As measured, RbClO3 (R3m) has a volume of 17.51 Å³/atom (diffraction). Calculations on RbClO3 (R3m) with BLYP (remark: it relaxed far from the starting structure) yield a volume of 21.5 Å³ per atom.
Measurements on FeS2 (Pa-3) find a volume of 13.24 Å³/atom (diffraction). With LAK, we obtain for pyrite FeS2 (Pa-3) a volume of 17.9 Å³ per atom.
When Os2Si3 (Pbcn) is measured, the volume is 13.74 Å³/atom (diffraction). Calculations on Os2Si3 (osmium sesquisilicide) (Pbcn, no. 60) with B3LYP yield a volume of 14.4 Å³ per atom.
Measurements on Na5Al3F14 (P4/mnc) find a volume of 11.63 Å³/atom (diffraction). Calculations on Na5Al3F14 (P4/mnc) with revTPSS yield a volume of 11.9 Å³ per atom.
Calculations on Ba2ZrS4 (I4/mmm) with B3LYP yield a volume of 29.0 Å³ per atom.
In experiments on SrC2 (I4/mmm), the volume is 19.09 Å³/atom (diffraction). With vdW-DF-cx, we obtain for strontium acetylide-I a volume of 18.6 Å³ per atom.
With BLYP, we obtain for skutterudite CeRu4Sb12 a volume of 25.9 Å³ per atom.
Measurements on HgIn2Te4 (I-4) find a volume of 33.81 Å³/atom (diffraction). Calculations on HgIn2Te4 (I-42m) with DFT-PBEsol yield a volume of 34.2 Å³ per atom.
Measurements on VIr (Cmmm) find a volume of 13.67 Å³/atom (diffraction). With revTPSS, we obtain for α-VIr a volume of 13.4 Å³ per atom.
When Ni3S2 (R32) is measured, the volume is 13.60 Å³/atom (diffraction). With OFR2, we obtain for rhombohedral trinickel disulphide a volume of 13.0 Å³ per atom.
When SnS (Pnma) is measured, the volume is 24.54 Å³/atom (diffraction). Calculations on alpha-stannous sulfide (Pnma, no. 62) with vdW-DF2 yield a volume of 29.6 Å³ per atom.
When CaNb2O6 (Pbcn) is measured, the volume is 12.41 Å³/atom (diffraction). With r2SCAN+D3, we obtain for CaNb2O6 (calcium metaniobate) (Pbcn, no. 60) a volume of 12.4 Å³ per atom.